Formula  Space group  System  Functional  Remark  Result  experimental value
Hg6Si2O7  C2/m  -0.8% uniaxial strain along [100]  LDA  -  electron effective mass m* 0.66 m0  -
InHF2  P4/mmm  -  PBEsol  -  electron effective mass m* 0.27 m0  -
TiPb2S4Se2  P-3m1  -  r2SCAN+rVV10  -  calculated band-gap energy 0.00 eV  -
ZrRuN2  R-3m  -2% biaxial strain in the (0001) plane  PET-OMAD-S+D3(BJ) (machine-learned potential)  -  strain-induced change in total energy 15.96 meV atom⁻¹; average in-plane normal stress (+ tensile, − compressive) -13.02 GPa  -
ScSbSeTe2  -  atomically thin sheet, +2% biaxial strain in its plane  PBEsol  -  lowest zone-center optical phonon frequency (negative if imaginary) 52.01 cm⁻¹  -
AlBNAs  P3m1  -  rev-vdW-DF2  -  average volume per atom 14.0 Å3/atom  -
ZnCdGaAl3O8  R3m  +0.75% biaxial strain in the (0001) plane  r2SCAN  without LO-TO splitting  highest Γ-point phonon frequency 810 cm⁻¹  -
Ga3AlP3As  Cm  -1.5% uniaxial strain along [010]  PBEsol  -  average volume per atom 20.6 Å3/atom  -
Y2ScInN4  R3m  +1% biaxial strain in the (11-20) plane  PET-OMat-S (machine-learned potential)  -  average volume per atom 13.7 Å3/atom  -
Al2AsSb  P4/mmm  at 2 GPa  LDA  -  near-Fermi-level density of states (DOS, window half-width ≈ 0.2 eV) 0.513 states/eV per atom  -
BiVS4  P-6m2  -  PBE+D3(BJ)  -  near-Fermi-level density of states (DOS, window half-width ≈ 0.2 eV) 0.674 states/eV per atom; spin polarisation near the Fermi level -21.05 %; highest spin moment of any atom 0.826 μ_B  -
KI  -  atomically thin sheet  MACE-MPA-0 (machine-learned potential)  -  heat of formation -1.56 eV per atom  -
Fe3AlB  Pm-3m  -  PBEsol  -  net magnetization 0.82 μ_B/atom  -
TaMoSe3Te  P3m1  -1.5% uniaxial strain along [1-100]  LDA  -  near-Fermi-level density of states (DOS, window half-width ≈ 0.2 eV) 0.622 states/eV per atom  -
wurtzite InP  P63mc  -  PBEsol  -  ρ 4.771 g/cm^3; average nearest-neighbor distance ⟨dNN⟩ 2.543 Å; a-axis length 4.149 Å; unit-cell edge length c 6.808 Å; avg. NN distance at the P site (4 neighbors) 2.545 Å  InP (P63mc): a = 4.142, c = 6.801 Å (nanostructure, X-ray diffraction); InP (cubic, F-43m): density = 4.81 g/cm³ (300 K)
GaAlN2  P3m1  at 7.5 GPa  HSE06@PBE  -  calculated band-gap energy 4.40 eV  -
Ge2Sc2Te5  P-3m1  P-3m1 order with 0% unlike pairs  vdW-DF-cx  -  average volume per atom 27.3 Å3/atom  -
InGa3P4  Cm  -  revPBE  -  average volume per atom 23.0 Å3/atom  -
AuCu2Sn  Amm2  +1% biaxial strain in the (001) plane  PET-OMat-S (machine-learned potential)  -  average volume per atom 16.5 Å3/atom  -
TaW2Mo3  Pm  -  LDA  -  near-Fermi-level density of states (DOS, window half-width ≈ 0.2 eV) 0.459 states/eV per atom  -
NaBaF3  Pm-3m  -  PBEsol+D3(BJ)  -  harmonic mean of the directional hole effective masses 1.979 m0  -
PtNi3  P2/m  -  LAK  -  net magnetization 0.71 μ_B/atom  Ni0.75Pt0.25 (alloy): saturation moment per atom = 0.44 μB
Ge2Sc2S5  P-3m1  -  LDA  -  calculated min. direct gap 0.710 eV  -
TiS2  P-3m1  -1.5% biaxial strain in the (0001) plane  PBE+D3(BJ)  -  perpendicular strain ε⊥ along the (0001) normal 0.610 %  -